| crystal | symmetry | case | functional | remark | result | measured |
|---|---|---|---|---|---|---|
| NiFeTa6 | Pm-3 | - | SevenNet-l3i5 (machine-learned potential) | without LO-TO splitting | ω_max(Γ) 226 cm⁻¹ | - |
| CoNi2Si | Fm-3m | - | SevenNet-l3i5 (machine-learned potential) | - | E_f -0.29 eV per atom | - |
| zinc-blende HgSe | F-43m | +1.2% biaxial strain in the (001) plane | DFT (LDA) | without LO-TO splitting | ω_max(Γ) 137 cm⁻¹ | unstrained HgSe (F-43m): highest zone-centre phonon = 132 cm⁻¹ (far-infrared reflectivity) |
| WSiGe | P3212 | - | r2SCAN+D3(BJ)-ATM | - | volume 14.1 A^3/atom | - |
| GeSi7C8 | Cm | on the lattice of SnSi7C8 | DFT-r2SCAN | - | directionally averaged hole effective mass (harmonic mean) 0.657 m₀ | - |
| hcp Pd | - | - | DFT-PBE | - | density ρ 11.49 g/cm3; average nearest-neighbor distance ⟨dNN⟩ 2.770 Å; lattice constant a 2.770 Å; unit-cell edge length c 4.630 Å; average Pd-site bond length (12 nearest neighbors) 2.792 Å | Pd (Fm-3m): density = 12 g/cm³ (at STP) |
| KScTi2O6 | Fm-3m | - | MACE-MPA-0 (machine-learned potential) | without LO-TO splitting | ω_max(Γ) 886 cm⁻¹ | - |
| InAg2 | P63/mmc | - | revPBE | - | electronic DOS in a window of about ±0.2 eV centered on the Fermi energy 0.277 states/eV per atom | - |
| Sn4CuAu3 | P2/m | -0.8% biaxial strain in the (010) plane | DFT-r2SCAN | - | electronic DOS in a window of about ±0.2 eV centered on the Fermi energy 0.315 states/eV per atom; total energy per atom referenced to zero strain 1.047 meV per atom; average in-plane stress (tensile positive) -0.970 GPa | - |
| WO3 | Pm-3m | -3% uniaxial strain along [110], other dimensions held | MACE-MPA-0 (machine-learned potential) | - | total energy per atom referenced to zero strain 14.80 meV per atom; stress along the uniaxial loading direction (positive for tension) -11.18 GPa | - |
| TiO2-II | Pbcn | - | LAK | - | directionally averaged hole effective mass (harmonic mean) 1.133 m₀ | TiO2 (anatase, I41/amd): hole mass = 0.8 m_e |
| Al10NbW | P312 | - | DFT-PBEsol | doubtful | electronic DOS in a window of about ±0.4 eV centered on the Fermi energy 0.295 states/eV per atom | - |